First-principles data

HSE06 run on TlCO2H [No. 52], (001) surface, d_slab = 5.8 Å finished: calculated minimum vertical band gap = 4.032 eV
HSE06 run on La4N2SSe2 [No. 12] finished: calculated minimum vertical band gap = 1.651 eV
r²SCAN+rVV10 run on alpha-RuP4 [P21/c], (010) surface, 9.3 Å film finished: calculated minimum vertical band gap = 0.591 eV [lab value: bulk RuP4 (r, CdP4 type, P21/c): band gap = 0.38 eV (powder, 300 to 500 K, thermal gap, twice the resistivity activation energy, resistivity vs temperature)]
HSE06 run on ordered Ga0.4Al0.6P [No. 160], (11-20) surface, d_slab = 7.7 Å finished: calculated minimum vertical band gap = 2.312 eV
HISS run on CdSn3Se4 [No. 166], (10-10) surface, d_slab = 4.8 Å finished: calculated minimum vertical band gap = 0.964 eV
LDA run on bialkali antimonide CsK2Sb, (110) surface, d_slab = 12.1 Å finished: calculated minimum vertical band gap = 0.370 eV [lab value: CsK2Sb (cubic, Fm-3m): band gap = 1.0 eV (p-type photocathode)]
HISS+SOC run on ZrAuGa [F-43m] finished: calculated minimum vertical band gap = 1.128 eV
HSE06 run on La2AuP2O [No. 12], (110) surface, d_slab = 11.9 Å finished: calculated minimum vertical band gap = 0.919 eV
HSE06 run on Ca2MgO3 [No. 71], (100) surface, d_slab = 9.7 Å finished: calculated minimum vertical band gap = 3.244 eV
HSEsol run on Sr2CdTeO6 [No. 12] finished: calculated minimum vertical band gap = 3.405 eV [lab value: Sr2CdTeO6 (P21/c): band gap = 3.8 eV (powder, diffuse reflectance)]
r2SCAN run on ordered Ge0.75Si0.25 [No. 122], (110) surface, 15.9-Å-thick slab passivated with hydrogen finished: calculated minimum vertical band gap = 1.122 eV
HISS run on Rb2CuAuCl2Br4 [I4/mmm] finished: calculated minimum vertical band gap = 1.187 eV, hole eff. mass (directional harmonic avg.) = 0.325 m₀